Simulation summary

Ta-Ni-Zn compound Ta6NiZn (#200), zinc-site cadmium (CdZn), site fraction 1/4 / optB88-vdW (remark: doubtful) / density of electronic states g(E) within roughly 0.4 eV on either side of the Fermi level: 1.051 states/eV per atom
ordered Si0.5Ge0.4Sn0.1 (#44) / PBE / lattice parameter along the a axis: 4.022 Å / b-axis lattice constant: 4.028 Å / c: 28.50 Å
(100)-oriented LaSbTe surface (#129), t_film = 10.9 Å / PBE (remark: doubtful: it includes the strain energy of another functional's geometry) / γ_surf: 0.82 J/m²
Sn2Si4C5Ge (#8) / PET-OMat-S (machine-learned potential) / formation energy from the elements: 0.30 eV/atom
(10-10)-oriented delta-Ni2Al3 surface (#164), t_film = 3.5 Å / PET-OMat-S (machine-learned potential) / γ_surf: 2.10 J/m²
(110)-oriented ordered Ba0.5Sr0.5FCl surface (#74), t_film = 8.6 Å / revTPSS / E_vac − E_CBM: 1.09 eV
cotunnite-type CaH2 (Pnma) / r²SCAN / atomic volume: 11.8 Å³ per atom [observed: volume = 12.25 Å³/atom (150 K, diffraction)]
NbWSe2Te2 (#187) / rev-vdW-DF2 (remark: doubtful) / density of electronic states g(E) within roughly 0.4 eV on either side of the Fermi level: 0.498 states/eV per atom
(11-20)-oriented CuPt-ordered In0.5Ga0.5Sb surface, t_film = 11.4 Å / PBE / average nearest-neighbour interatomic distance: 2.729 Å / geometric slab thickness excluding atomic radii: 9.915 Å / shortest interatomic distance: 2.674 Å
beta-cobalt metal / PBE / net magnetization: 1.61 Bohr magnetons per atom [observed: saturation moment per atom = 1.745 μB (cubic, 0 K, absolute saturation)]
hcp Ru (P63/mmc), neutral Ru vacancy, 36-atom cell, from the pure elements / PBEsol / E_form: 3.04 eV
calcium magnesium manganese oxide (CaMgMn3O8) (#8) / revPBE / highest spin magnetic moment among all atomic sites: 2.423 Bohr magnetons
ordered CaZn0.5Cd0.5O2 (#111) / PBE (remark: doubtful: the cell and its end members may not have kept one structure) / enthalpy of mixing ΔH_mix from the P-43m end members ZnCd3O4 and Ca3ZnO4: -23.20 meV atom⁻¹
(110)-oriented CsCl-type LuAu surface, t_film = 7.4 Å / LDA (VWN) (remark: doubtful) / density of electronic states g(E) within roughly 0.2 eV on either side of the Fermi level: 0.705 states/eV per atom
TaNb2N3 (P-6m2) / PBEsol / density of electronic states g(E) within roughly 0.4 eV on either side of the Fermi level: 0.107 states/eV per atom
sinoite (disilicon dinitride oxide), (110) facet, t_film = 14.2 Å / r²SCAN / average nearest-neighbour interatomic distance: 1.652 Å / geometric slab thickness excluding atomic radii: 12.48 Å / shortest interatomic distance: 1.596 Å
lead(II) chromate (PbCrO4) (#65), (010) facet, t_film = 10.1 Å / PBEsol / density of electronic states g(E) within roughly 0.2 eV on either side of the Fermi level: 0.478 states/eV per atom / spin polarization ratio near the Fermi energy: 80.34 % / highest spin magnetic moment among all atomic sites: 1.706 Bohr magnetons
Gd-Y-Fe compound GdY2Fe9 (#160) / SevenNet-0 (machine-learned potential) / Hill shear modulus: 34.80 GPa / Young's modulus (Voigt–Reuss–Hill average): 92.37 GPa / highest Γ-point phonon frequency of the simulation cell: 305.2 cm-1 / isotropic Poisson ratio (VRH): 0.327 / polycrystalline longitudinal sound velocity: 4.220 km s⁻¹ / transverse acoustic velocity vT in polycrystalline form: 2.139 km s⁻¹
hafnium molybdenum oxide (HfMoO5) (#8), (010) facet, t_film = 7.7 Å / PET-MAD-S 1.6 (machine-learned potential) / γ_surf: 0.34 J/m²
platinum palladium silicide (PtPdSi) (#216), neutral palladium-on-platinum antisite (PdPt), 24-atom cell, chemical potentials of the pure elements / PBE / E_form: 0.18 eV
rock-salt ZnO (Fm-3m), (001) surface, 6.5 Å film / HSE06@PBE / theoretical minimum direct energy gap: 3.425 eV [observed: bulk ZnO (P63mc): band gap = 3.4 eV]
BaSr2TiSn2O9 (#164) / PBE / bulk modulus B: 148 GPa
tantalum tungsten molybdenum sulfide (TaW2MoS8) (#25), sulfur-site phosphorus (PS) (next to 2 Ta and 1 W), site fraction 1/16 / r2SCAN+D3(BJ)-ATM / density of electronic states g(E) within roughly 0.4 eV on either side of the Fermi level: 0.230 states/eV per atom
(0001)-oriented β-tritin tetranitride surface (#176), t_film = 3.5 Å / HSE06 / theoretical Eg: 2.18 eV [observed: bulk Sn3N4 (γ, spinel, Fd-3m): band gap = 1.6 eV (direct, approximate)]